DFT results

When AlGaN2 [R-3m] (-1% biaxial strain in the (11-20) plane) is calculated with DFT-PBEsol, the V/N is 8.7 Å^3/atom.
We ran DFT-r2SCAN on Nb3ZrN4 [P-6m2] and found that its V/N is 11.0 Å^3/atom.
Experiment gives unstrained Si (Fd-3m) a volume of 20.02 Å³/atom (diffraction). When hexagonal diamond Si (+0.5% uniaxial strain along [11-20]) is calculated with modified Tersoff (force field), the V/N is 20.1 Å^3/atom.
We ran DFT-PBEsol on AlRuTi2 [P4/mmm] and found that its V/N is 14.9 Å^3/atom.
When CNNbV [P3m1] is calculated with DFT-PBE, the V/N is 10.2 Å^3/atom.
Experiment gives RbBr (Fm-3m) at ambient pressure a volume of 40.65 Å³/atom (diffraction). When rock-salt RbBr [Fm-3m] (at 1.5 GPa) is calculated with PET-OMAD-S (machine-learned potential), the V/N is 36.7 Å^3/atom.
When ScCuS2 (P3m1) is measured, the volume is 18.40 Å³/atom (diffraction). When ScCuS2 [P3m1] is calculated with rev-vdW-DF2, the V/N is 18.1 Å^3/atom.
In the lab, Hf (P63/mmc) shows a volume of 22.35 Å³/atom (diffraction). When face-centered cubic Hf is calculated with optB86b-vdW, the V/N is 21.9 Å^3/atom.
Measurements on C (Fd-3m) find a volume of 5.67 Å³/atom (323 K, diffraction). When diamond (C) is calculated with PET-OMat-S (machine-learned potential), the V/N is 5.7 Å^3/atom.
When Rh3Ni [P-6m2] is calculated with DFT-PBEsol, the V/N is 12.9 Å^3/atom.
We ran DFT-PBEsol on L12 Au3Pt [Pm-3m] and found that its V/N is 16.5 Å^3/atom.
When SZn (F-43m) is measured, the volume is 19.84 Å³/atom (diffraction). We ran DFT-PBE on zinc-blende SZn [F-43m] and found that its V/N is 20.1 Å^3/atom.
We ran DFT-PBEsol on Al2As2InP [I-4m2] (+1.5% biaxial strain in the (001) plane) and found that its V/N is 23.9 Å^3/atom.
Measurements on SiC (F-43m) find a volume of 10.35 Å³/atom (diffraction). When 3C-SiC [F-43m] is calculated with optB88-vdW, the V/N is 10.5 Å^3/atom.
Experiment gives InTaO4 (P2/c) a volume of 11.98 Å³/atom (diffraction). We ran DFT-PBEsol on wolframite InTaO4 [P2/c] and found that its V/N is 12.1 Å^3/atom.
When AlBN2 [Cm] (+1% biaxial strain in the (001) plane) is calculated with DFT (LDA), the V/N is 8.9 Å^3/atom.
As measured, unstrained CdSe (P63mc) has a volume of 28.05 Å³/atom (diffraction). When zinc-blende CdSe (-2.4% uniaxial strain along [001]) is calculated with bond-order (force field), the V/N is 27.5 Å^3/atom.
We ran PBEsol+D3 on Al3As2P [I-4m2] and found that its V/N is 22.1 Å^3/atom.
When A15 Mo3Al [Pm-3n] is calculated with DFT-r2SCAN, the V/N is 15.1 Å^3/atom.
Experimentally, GaAu (Pnma) has a volume of 17.14 Å³/atom (diffraction). We ran DFT (LDA) on GaAu [P4/nmm] and found that its V/N is 16.7 Å^3/atom.
We ran DFT-PBE on NaSbSe2 [R-3m] and found that its V/N is 26.4 Å^3/atom.
As measured, N2SZr2 (P-3m1) has a volume of 14.43 Å³/atom (diffraction). We ran DFT-r2SCAN on alpha-N2SZr2 and found that its V/N is 14.6 Å^3/atom.
Experimentally, SnCu (P63/mmc) has a volume of 19.33 Å³/atom (diffraction). When NiAs-type SnCu [P63/mmc] is calculated with DFT-r2SCAN, the V/N is 18.6 Å^3/atom.
As measured, unstrained In (I4/mmm) has a volume of 25.49 Å³/atom (diffraction). We ran DFT-PBE on In [I4/mmm] (+2% uniaxial strain along [100]) and found that its V/N is 27.6 Å^3/atom.
Experiment gives Ba (Im-3m) a volume of 62.50 Å³/atom (5 K, diffraction). When Ba [Im-3m] is calculated with PET-OMAD-S (machine-learned potential), the V/N is 58.1 Å^3/atom.
Experiment gives Pt (Fm-3m) a volume of 15.08 Å³/atom (diffraction). When Pt is calculated with DFT-PBE, the V/N is 15.6 Å^3/atom.
In the lab, unstrained AlSb (F-43m) shows a volume of 28.86 Å³/atom (diffraction). We ran DFT-PBE on AlSb (+1.5% uniaxial strain along [110]) and found that its V/N is 30.5 Å^3/atom.
We ran MACE-MPA-0 (machine-learned potential) on Si3Sn [Fmm2] and found that its V/N is 25.2 Å^3/atom.
When AlBP2 [R3m] (+2% uniaxial strain along [11-20]) is calculated with PET-OMat-S (machine-learned potential), the V/N is 16.4 Å^3/atom.
When GaInN2 [P-4m2] is calculated with DFT-PBEsol, the V/N is 13.3 Å^3/atom.
In experiments on Al4C3 (R-3m), the volume is 11.42 Å³/atom (diffraction). When rhombohedral Al4C3 is calculated with DFT-PBEsol, the V/N is 11.5 Å^3/atom.
In the lab, BaMg2Sb2 (P-3m1) shows a volume of 31.92 Å³/atom (diffraction). We ran AM05 on BaMg2Sb2 [P-3m1] and found that its V/N is 32.0 Å^3/atom.